Cs3Li2F5 (I213) was studied in r²SCAN, where its volume equals 20.2 A^3/atom. Cs₂GeSe₃ (C2/m) was studied in GGA-PBE, where its formation energy equals -0.92 eV atom⁻¹. Mn2Ni3Sb2 (Pn-3m) was studied in r²SCAN, where its volume equals 15.3 A^3/atom. Within r²SCAN+rVV10, PbLi₂SiS₄ (I4̄2m) is found to have a volume of 20.1 A^3/atom. Ga₂SiSe (I4̄2d) was studied in GGA-PBE, where its calculated bandgap equals 0.81 eV. Within GGA-PBE, Cu₃ReHf₄ (Im3̄m) is found to have a calculated bandgap of 0.00 eV. Ca2Mg4As3P (P3m1) was studied in HSE, where its calculated lowest direct bandgap equals 2.65 eV. Within r²SCAN+U, MgLi₂SiO₄ (Imma) is found to have a volume of 10.6 A^3/atom. Experimentally, MgLi2SiO4 (P21/c) has a volume of 10.51 Å³/atom (diffraction). beta-SbO₂ was studied in r²SCAN, where its G-modulus equals 75 GPa and its Young's modulus (Y) equals 181 GPa. NiLiAsO₄ (Imma) (element: Li) was studied in r²SCAN+U, where its binding energy averaged over all Li atoms in the crystal equals 5.37 eV atom⁻¹, its average open-circuit voltage (OCV) for full lithium removal equals 5.37 V, its volume change upon lithium uptake relative to the lithium-free structure equals 6.8 %, its energy of the fully Li-extracted structure relative to competing phases equals 182 meV/atom and its average voltage for complete lithium deintercalation equals 5.37 V. Within r²SCAN+rVV10, HfPtBiKO₆ (R3) is found to have a formation energy of -1.96 eV atom⁻¹. Sc₂RbSbS₅ (Fmmm) was studied in r²SCAN, where its magnetic moment per atom equals 0.00 μ_B/atom. Within r²SCANh, AgKF₄ (I4/mcm) is found to have a calculated bandgap of 3.35 eV. WC (Fm3̄m) was studied in r²SCAN, where its bulk modulus K equals 385 GPa. Experiment gives WC (WC type, P-6m2) a bulk modulus of 384 GPa. TlBr (R-3) was studied in r²SCAN+rVV10, where its magnetic moment per atom equals 0.00 μ_B/atom. RaBa3Ta2O9 (P321) was studied in r²SCAN, where its volume equals 16.9 A^3/atom.